First-principles data

Compound, Symmetry, System, Theory, Remark, Result, experiment
LaNiO3, R-3c, +3% biaxial strain in the (0001) plane, vdW-DF3-opt1, -, density of states within about 0.2 eV of the Fermi level 0.454 states/eV per atom, -
Co4 Mn1 Ti1, "F-43m, No. 216", (001) plane strained biaxially by -1.5%, PBEsol+SOC, -, "density of states within about 0.2 eV of the Fermi level 1.145 states/eV per atom; largest spin moment on one atom 3.289 μB; largest orbital moment on one atom, in size 0.062 μB", -
Ba2 Ir1 O4, "I4/mmm, No. 139", "biaxially strained by +1.6% in the (100) plane, cell otherwise fixed", HSE06, -, "density of states within about 0.2 eV of the Fermi level 0.380 states/eV per atom; energy relative to the unstrained cell 5.592 meV/atom; mean in-plane stress, positive in tension 3.271 GPa", -
ordered CeSeBr0.5Cl0.5, "P-4m2, No. 115", uniaxial [001] strain of +1%, PBEsol, -, "density of states within about 0.2 eV of the Fermi level 2.838 states/eV per atom; spin polarisation near the Fermi level 97.83 %; largest spin moment on one atom 0.936 μB; energy relative to the unstrained cell 0.747 meV/atom; uniaxial stress, positive in tension 1.156 GPa", -
Fe2 Si1 Zn1, "P4/mmm, No. 123", -, LDA (VWN), -, density of states within about 0.2 eV of the Fermi level 0.928 states/eV per atom; mean Fermi velocity 2.795 10⁵ m/s; spin polarisation near the Fermi level -62.23 %; largest spin moment on one atom 0.681 μB, -
Ca1 La2 O6 Rh1, "R-3, No. 148", (0001) plane strained biaxially by -2.25%, OFR2, "doubtful: the average over energy may be far from the value at the Fermi level itself, and can even change the other way", density of states within about 0.2 eV of the Fermi level 0.519 states/eV per atom, -
Ag4 Al1 Sc5, "P4/mmm, No. 123", (100) plane strained biaxially by +1.5%, r2SCAN, -, "density of states within about 0.2 eV of the Fermi level 0.650 states/eV per atom; energy relative to the unstrained cell 2.038 meV/atom; mean in-plane stress, positive in tension 1.255 GPa", -
Ca2 Pt3 Rh1, "R-3m, No. 166", -, PBEsol, -, density of states within about 0.2 eV of the Fermi level 0.403 states/eV per atom; shear modulus (Hill average) 72.33 GPa; Young's modulus (Hill average) 187.2 GPa; elastic constant C11 260.0 GPa; elastic constant C12 103.2 GPa; elastic constant C13 94.00 GPa, -
Ir1 Sn2, "Fm-3m, No. 225", -, MS1, -, density of states within about 0.2 eV of the Fermi level 0.411 states/eV per atom; mean Fermi velocity 7.905 10⁵ m/s, -
Ag1 Al2 Cu3 Ir2, "R3m, No. 160", (0001) plane strained biaxially by +2%, PBEsol, -, "density of states within about 0.2 eV of the Fermi level 0.441 states/eV per atom; energy relative to the unstrained cell 12.06 meV/atom; mean in-plane stress, positive in tension 7.300 GPa", -
As1 Bi2 S1, "R-3m, No. 166", -, HSE06, -, density of states within about 0.2 eV of the Fermi level 0.426 states/eV per atom; mean Fermi velocity 9.248 10⁵ m/s, -
Cu4 Ge1 Hf3 Si1, "P-6, No. 174", -, PBEsol, -, density of states within about 0.2 eV of the Fermi level 0.325 states/eV per atom, -
Pt7Pd, Fm-3m, -, PBEsol, -, density of states within about 0.2 eV of the Fermi level 1.830 states/eV per atom; shear modulus (Hill average) 71.27 GPa; Young's modulus (Hill average) 197.1 GPa; elastic constant C11 348.3 GPa; elastic constant C12 246.6 GPa; elastic constant C44 89.35 GPa, -
K1 Sn1 Te2, "I4/mcm, No. 140", -, r2SCAN, -, density of states within about 0.2 eV of the Fermi level 0.290 states/eV per atom, -
ordered Ge0.75Sn0.25C, "Pm, No. 6", -, WC, -, density of states within about 0.2 eV of the Fermi level 0.265 states/eV per atom, -
C1 Ge1, "P-6m2, No. 187", -, optB88-vdW, -, density of states within about 0.2 eV of the Fermi level 0.375 states/eV per atom; mean Fermi velocity 9.734 10⁵ m/s, -
Mg1 Pd2 Zr1, "P63/mmc, No. 194", -, r²SCAN+SOC, -, density of states within about 0.2 eV of the Fermi level 0.607 states/eV per atom, -
Al4 Mo3 W2, "P-3m1, No. 164", -, PBEsol, -, density of states within about 0.2 eV of the Fermi level 0.896 states/eV per atom, -
Co4 Fe1 Pt4, "I4/mmm, No. 139", -, PBEsol, -, density of states within about 0.2 eV of the Fermi level 1.018 states/eV per atom; spin polarisation near the Fermi level -53.97 %; largest spin moment on one atom 2.833 μB, -
Mo1 Pt1, "Pmma, No. 51", (001) plane strained biaxially by +3%, r2SCAN, -, "density of states within about 0.2 eV of the Fermi level 0.764 states/eV per atom; mean Fermi velocity 3.533 10⁵ m/s; energy relative to the unstrained cell 46.66 meV/atom; mean in-plane stress, positive in tension 15.13 GPa", -
Cd6 Cu1, "R-3, No. 148", -, AM05, doubtful: it relaxed to a cell whose proportions differ from the given one's by over 8%, density of states within about 0.2 eV of the Fermi level 0.349 states/eV per atom, -
Ir1 O3, "R-3c, No. 167", (11-20) plane strained biaxially by -1%, PBEsol, -, "density of states within about 0.2 eV of the Fermi level 0.455 states/eV per atom; energy relative to the unstrained cell 2.300 meV/atom; mean in-plane stress, positive in tension -3.093 GPa", -
Ba3Pd2Zn2, Immm, -, r2SCAN, -, density of states within about 0.2 eV of the Fermi level 0.587 states/eV per atom, -
Co3 Mn1, "P63/mmc, No. 194", -, r2SCAN, -, density of states within about 0.2 eV of the Fermi level 0.884 states/eV per atom; spin polarisation near the Fermi level -67.41 %; largest spin moment on one atom 3.482 μB; energy relative to the R-3m structure 13.74 meV/atom, "Co0.75Mn0.25 (alloy, Fm-3m): ordered moment = 0.6 μB (for Co, average moment)"
MoFeIr2, P4/mmm, +2.4% uniaxial strain along [001], HSE06, -, "density of states within about 0.2 eV of the Fermi level 0.409 states/eV per atom; mean Fermi velocity 5.193 10⁵ m/s; energy relative to the unstrained cell 10.93 meV/atom; uniaxial stress, positive in tension 11.11 GPa", -
Ag6ZnGa, P4/mmm, -, r2SCAN, -, density of states within about 0.2 eV of the Fermi level 0.305 states/eV per atom, -
Bi1 Se3 Te1, "P21/m, No. 11", under 0.5 GPa pressure, BEEF-vdW, -, density of states within about 0.2 eV of the Fermi level 0.410 states/eV per atom, -
V3S5Se, P3m1, -, HSE06+D3(BJ), -, density of states within about 0.2 eV of the Fermi level 0.025 states/eV per atom; spin polarisation near the Fermi level 98.84 %; largest spin moment on one atom 1.161 μB, -
Bi1 In1, "P4/mmm, No. 123", under 4 GPa pressure, rSCAN, -, density of states within about 0.2 eV of the Fermi level 0.532 states/eV per atom, -
Pt1 Sn4, "Ccce, No. 68", shear strain of +0.75% between the [010] and [001] directions, r²SCAN+D3(BJ), -, density of states within about 0.2 eV of the Fermi level 0.276 states/eV per atom; energy relative to the unstrained cell 0.126 meV/atom; shear stress 0.208 GPa, -
Ag2 Au3 Mg1 Sc1, "C2, No. 5", -, r2SCAN, -, density of states within about 0.2 eV of the Fermi level 0.419 states/eV per atom; shear modulus (Hill average) 26.13 GPa; Young's modulus (Hill average) 72.56 GPa; Poisson's ratio (Hill average) 0.389; longitudinal speed of sound in a polycrystal 3.565 km/s; transverse speed of sound in a polycrystal 1.523 km/s, -
TaWGe2Si2, C2/m, at 2.5 GPa, SCAN+rVV10, -, density of states within about 0.2 eV of the Fermi level 0.225 states/eV per atom, -